DFT results

Measurements on MgSiP2 (I-42d) find a band gap of 2.2 eV. With QSGW, we obtain for chalcopyrite MgSiP2 a calculated band-gap energy of 2.65 eV.

With HSE06 hybrid DFT, we obtain for SrZn2As2 (P-3m1) a net magnetization of 0.00 μB/atom.

Calculations on BaPbSi2O6 (P2_1) with HSE06 hybrid DFT yield a calculated band-gap energy of 4.89 eV.

With r2SCAN meta-GGA, we obtain for a (001)-oriented Al2GeS surface (I-42d) a surface formation energy of 0.98 J/m^2.

With HSE06+D3, we obtain for AgCuHgSnSe4 (I-4) a calculated band-gap energy of 0.43 eV.

Calculations on CsCuS4 (P212121) with r2SCAN meta-GGA yield a net magnetization of 0.00 μB/atom.

With a learned potential, on slabs that it relaxed and DFT didn't, we obtain for SrMg2O3 (P-3m1) an area-weighted surface energy of the Wulff shape (MLIP-relaxed slabs, no DFT relaxation) of 0.62 J/m^2, an area fraction of the dominant facet family in the Wulff shape (MLIP-relaxed slabs, no DFT relaxation) of 90 %, an equilibrium crystal shape (ECS) flatness (slabs relaxed by ML potential, not DFT) of 1, an elongation of the Wulff construction from slabs optimized with a machine learning interatomic potential but not with DFT of 1.057 and a sphericity Ψ of the Wulff construction from slabs optimized with a machine-learned interatomic potential and not with DFT of 0.84.

With r²SCAN+rVV10, we obtain for GaAl2Sb3 (Cc) a net magnetization of 0.00 μB/atom.

Calculations on a (103)-oriented TmCu2Ge2 surface (I4/mmm) with r2SCAN meta-GGA yield a work function Φ of 4.24 eV.

With r2SCAN meta-GGA, we obtain for BaGe3SiO9 (P-6c2) an incompressibility of 126 GPa.

Calculations on EuGe2-type SrGe2 with rev-vdW-DF2 yield a density of 5.08 g cm⁻³, a decomposition energy (negative if stable) of -44 meV atom⁻¹ and a DOS at the Fermi level of 0.12 per eV per atom.

With DD-RSH-CAM with spin-orbit coupling, we obtain for Cd3PCl3 (P-3m1) a calculated difference between the lowest direct and fundamental band gaps (E_dir − Eg) in DD-RSH-CAM of 0.15 eV.

With band alignment in G0W0 (on r²SCAN's bands), we obtain for a (010)-oriented GaSbO4 surface (Cmmm) an electron affinity from one-shot GW of 5.94 eV.

With HSE06 hybrid DFT, we obtain for Cu2WO4 (P-1) a net magnetization of 0.00 μB/atom.

With r2SCAN meta-GGA, we obtain for Cu6InGe (Pmm2) an elastic shear modulus of 46 GPa and a Young's modulus (Y) of 123 GPa.

Calculations on a (100)-oriented InGa2AlO6 surface (P2_1/m) (against: SiC) with band alignment (HSE06, as a correction to r²SCAN) yield an electron barrier height Φe from cubic SiC calculated with HSE06 of 0.71 eV, a HSE06 hole injection barrier from cubic SiC of 1.05 eV and a lower of the HSE06 electron and hole injection barriers from cubic SiC at the lowest-energy surface of 0.71 eV.